* MoO<sub>12</sub>Te<sub>2</sub>W [#123]: PBEsol ρ 5.555 g/cm³, mean nearest-neighbor separation 1.891 Å, lattice parameter a 7.572 Å, unit-cell edge length c 3.790 Å, mean nearest-neighbour (NN) distance of tungsten for a coordination number of 6 1.893 Å, mean nearest-neighbour (NN) distance of tellurium for a coordination number of 6 1.897 Å
* MnP-type GePd [#62]: PBEsol ρ 9.399 g/cm³, mean nearest-neighbor separation 2.487 Å, lattice parameter a 5.765 Å, unit cell dimension b 3.528 Å, unit-cell edge length c 6.221 Å, mean nearest-neighbour (NN) distance of palladium for a coordination number of 10 2.723 Å; vs experiment: a = 5.782, b = 3.481, c = 6.259 Å (on the paper's own axes)
* N<sub>3</sub>Sc<sub>2</sub>Zr [#71]: PBEsol ρ 5.432 g/cm³, mean nearest-neighbor separation 2.245 Å, lattice parameter a 3.183 Å, unit cell dimension b 4.492 Å, unit-cell edge length c 9.543 Å, mean nearest-neighbour (NN) distance of zirconium for a coordination number of 6 2.245 Å
* Rb2TeBr3Cl3 [Fmm2]: LDA ρ 4.067 g/cm³, mean nearest-neighbor separation 2.809 Å, lattice parameter a 10.05 Å, unit cell dimension b 10.26 Å, unit-cell edge length c 10.21 Å, nearest-neighbor distance averaged over Cl atoms 2.528 Å